Relaxed structures from a DFT study of Be on Ta's site in Ta3N5 (Cmcm)

They can include metastable forms and reference structures, such as a clean host or a free molecule. Learned potentials proposed many of the starting structures, and made any amorphous part.

A periodic cell (BeN50Ta29, charge -1), relaxed in DD-RSH-CAM with forces of up to 0.27 eV/Å left:
80
Lattice="0 -10.2616 0 0 0 10.2984 -9.6807 -5.1308 0" pbc="T T T"
Ta -7.711 -11.661 0.62
Ta -3.85 -11.631 0.631
Ta -5.825 -6.509 0.63
Ta -1.958 -6.517 0.586
N -0.005 -7.244 0.713
N -3.886 -7.109 0.748
Ta -0.004 -1.449 0.666
N -5.793 -12.237 0.762
N -7.74 -7.146 0.782
N -1.954 -2.014 0.778
N -7.751 -9.815 1.222
N -3.874 -9.778 1.22
N -1.942 -4.68 1.215
N -5.807 -4.649 1.225
N -0.001 -10.042 1.773
N -0.011 -2.599 2.539
N -7.725 -12.653 2.566
Ta -7.777 -8.291 2.59
Ta -3.902 -8.238 2.58
Ta -0.026 -8.145 2.607
N -5.817 -7.565 2.568
N -1.968 -7.535 2.571
Ta -1.945 -3.158 2.6
Ta -5.811 -3.104 2.602
N -3.885 -2.423 2.587
N -9.674 -15.172 3.212
N -3.895 -9.776 3.925
N -5.814 -4.645 3.933
N -7.737 -9.798 3.963
N -1.977 -4.649 3.962
N -0.003 -7.052 4.313
N -5.812 -12.256 4.411
N -7.762 -7.1 4.359
N -3.906 -7.103 4.365
N -1.923 -1.946 4.378
Ta -3.859 -11.617 4.543
Ta -5.829 -6.496 4.532
Ta -7.787 -11.681 4.574
Ta -1.914 -6.57 4.582
Ta -9.669 -6.395 4.594
Ta -1.931 -3.749 5.738
Ta -7.757 -8.881 5.751
Ta -3.873 -8.85 5.751
Ta -5.82 -3.746 5.767
N -5.84 -8.264 5.927
N -9.679 -8.179 5.908
N -2.029 -8.188 5.914
N -3.847 -3.15 5.937
N -7.741 -13.434 5.967
N -9.567 -5.496 6.3
N -7.759 -10.73 6.388
N -3.85 -10.722 6.364
N -5.821 -5.6 6.367
N -1.877 -5.587 6.397
Be -9.156 -14.162 6.461
Ta -1.977 -7.186 7.623
N -9.644 -13.093 7.732
N -5.773 -12.906 7.725
Ta -7.648 -12.26 7.711
Ta -3.812 -12.239 7.719
N -7.774 -7.793 7.743
N -3.909 -7.795 7.75
Ta -5.833 -7.125 7.729
Ta -9.657 -7.029 7.699
N -1.89 -2.618 7.739
N -7.755 -10.745 9.087
N -3.868 -10.734 9.089
N -5.818 -5.608 9.088
N -1.921 -5.621 9.078
N -9.67 -5.554 9.235
N -7.7 -13.416 9.537
Ta -0.005 -8.761 9.504
N -5.832 -8.286 9.531
N -1.961 -8.295 9.502
N -3.853 -3.157 9.518
N 0 -3.126 9.54
Ta -7.767 -8.898 9.692
Ta -3.896 -8.883 9.683
Ta -5.784 -3.763 9.701
Ta -1.93 -3.779 9.678

A periodic cell (BeN50Ta29, charge -3), relaxed in DD-RSH-CAM with forces of up to 0.14 eV/Å left:
80
Lattice="0 -10.2616 0 0 0 10.2984 -9.6807 -5.1308 0" pbc="T T T"
Ta -7.733 -11.617 0.612
Ta -3.847 -11.629 0.623
Ta -9.655 -6.477 0.615
Ta -5.793 -6.494 0.618
Ta -1.913 -6.502 0.613
N -9.671 -12.213 0.762
N -5.791 -12.226 0.772
N -7.731 -7.092 0.771
N -3.869 -7.106 0.765
N -1.916 -1.959 0.772
N -9.646 -14.905 1.231
N -7.752 -9.767 1.231
N -3.885 -9.774 1.219
N -1.923 -4.65 1.226
N -5.781 -4.646 1.224
N -7.723 -12.738 2.576
Ta -7.751 -8.251 2.598
Ta -0.019 -8.266 2.646
Ta -3.885 -8.247 2.585
N -9.671 -7.582 2.573
N -5.806 -7.552 2.577
N -1.955 -7.586 2.566
Ta -5.811 -3.111 2.582
Ta -1.929 -3.118 2.581
N -3.85 -2.418 2.561
N -3.853 -9.777 3.933
N -5.777 -4.637 3.935
N -1.97 -4.648 3.937
N -7.674 -9.754 3.955
N -0.177 -9.733 3.976
N -9.671 -12.037 4.218
N -5.774 -12.229 4.361
N -3.871 -7.112 4.392
N -7.744 -7.045 4.383
N -1.935 -1.994 4.373
Ta -3.855 -11.627 4.539
Ta -1.884 -6.526 4.545
Ta -0.006 -1.299 4.549
Ta -7.775 -11.688 4.585
Ta -5.8 -6.474 4.555
Be -0.611 -9.362 5.591
Ta -7.734 -8.881 5.746
Ta -1.921 -3.761 5.747
Ta -3.826 -8.867 5.776
Ta -5.825 -3.7 5.779
N -7.669 -13.294 5.919
N -9.669 -8.3 5.911
N -5.793 -8.266 5.924
N -1.882 -8.306 5.91
N -3.848 -3.13 5.922
N -7.771 -10.703 6.398
N -3.847 -10.732 6.37
N -5.818 -5.587 6.373
N -1.912 -5.617 6.369
N -0.221 -0.499 6.355
Ta -7.76 -12.291 7.668
Ta -3.842 -12.269 7.727
N -7.74 -7.767 7.731
N -3.861 -7.841 7.723
Ta -1.851 -7.167 7.698
Ta -5.797 -7.13 7.714
N -1.923 -2.7 7.733
Ta -0.008 -1.93 7.665
N -5.759 -12.969 7.751
N -9.657 -12.796 7.917
N -7.696 -10.724 9.1
N -3.854 -10.73 9.08
N -9.645 -5.584 9.09
N -5.774 -5.596 9.082
N -1.934 -5.606 9.088
N -9.669 -8.278 9.546
N -5.804 -8.263 9.531
N -7.701 -13.409 9.553
N -1.938 -8.291 9.55
N -3.839 -3.133 9.555
Ta -9.656 -13.976 9.676
Ta -7.754 -8.879 9.674
Ta -3.871 -8.873 9.672
Ta -1.905 -3.762 9.678
Ta -5.787 -3.743 9.681
